First-principles data

| Compound | Symmetry | System | Functional | Result | experiment |
|---|---|---|---|---|---|
| InGa3Al2N6 | P-4m2 | -2.25% biaxial strain in the (110) plane | DFT (PBE) | lowest optical phonon at the zone centre (negative if imaginary) 92.24 cm⁻¹ | - |
| AlB3P4 | P-43m | uniaxial [111] strain of +4.5% | MACE-MPA-0 (machine-learned potential) | energy relative to the unstrained cell 14.63 meV/atom; uniaxial stress, positive in tension 7.617 GPa | - |
| NaSn2As2 | R-3m | (0001) in-plane biaxial strain of -1.5% | DFT (r2SCAN) | volume 25 Å³/atom | unstrained NaSn2As2 (R-3m): volume = 25.55 Å³/atom (diffraction) |
| BiTaSe4 | - | two-dimensional crystal | MS2 | density of states within about 0.2 eV of the Fermi level 0.285 states/eV per atom | - |
| monoclinic NaOH | - | uniaxial [001] strain of -0.8% | DFT (PBE) | longest distance from O to its first shell of neighbours 0.973 Å | - |
| AgCu2Al | R3m | in the CoCu2Al lattice | DFT (PBEsol) | mean distance to the nearest neighbour 2.450 Å; mean distance from the Ag site to its 12 nearest neighbours 2.607 Å | - |
| B1 InAs | - | - | WC | volume 23 Å³/atom | InAs (F-43m): volume = 27.79 Å³/atom (diffraction) |
| Ta2O5 | C2/m | C2/m before relaxation | HSE06@PBE | calculated band gap 5.0 eV | Ta2O5 (phase not stated): band gap = 3.9 eV |
| PtNiAl2 | Pmn21 | (100) in-plane biaxial strain of -3% | rSCAN | calculated band gap 0.0 eV | - |
| K2NiF4-type Ba2ZrO4 | - | - | PET-OMAD-S+D3(BJ) (machine-learned potential) | volume 16 Å³/atom | volume = 17.16 Å³/atom (diffraction) |
| alpha-ThSi2-type CaSi2 | - | - | PET-MAD-S 1.6 (machine-learned potential) | energy of formation -0.4 eV/atom | CaSi2 (6-layer polytype, R-3m): formation enthalpy = -113.4 kJ/mol, or -0.3918 eV/atom (powder, 298 K, Knudsen effusion mass spectrometry and microbalance) |
| AlTaO4 | I41/a | - | DFT (PBEsol) | calculated smallest direct gap 3.570 eV | - |
| K4AgAuSbAs | Cm | -0.75% biaxial strain in the (001) plane | DFT (PBEsol) | calculated band gap 1.0 eV | - |
| PbSiAs2 | R3m | in the PbSiSb2 lattice | PW91 | density of states within about 0.2 eV of the Fermi level 0.553 states/eV per atom; mean Fermi velocity 6.071 10⁵ m/s | - |
| InBNP | P3m1 | - | PBE+D3(BJ) | volume 16 Å³/atom | - |
| ordered CoGe0.25Si0.75 | P21 | +1.5% [001] uniaxial strain, lateral dimensions fixed | PET-OMat-S (machine-learned potential) | energy relative to the unstrained cell 2.508 meV/atom; uniaxial stress, positive in tension 4.661 GPa | - |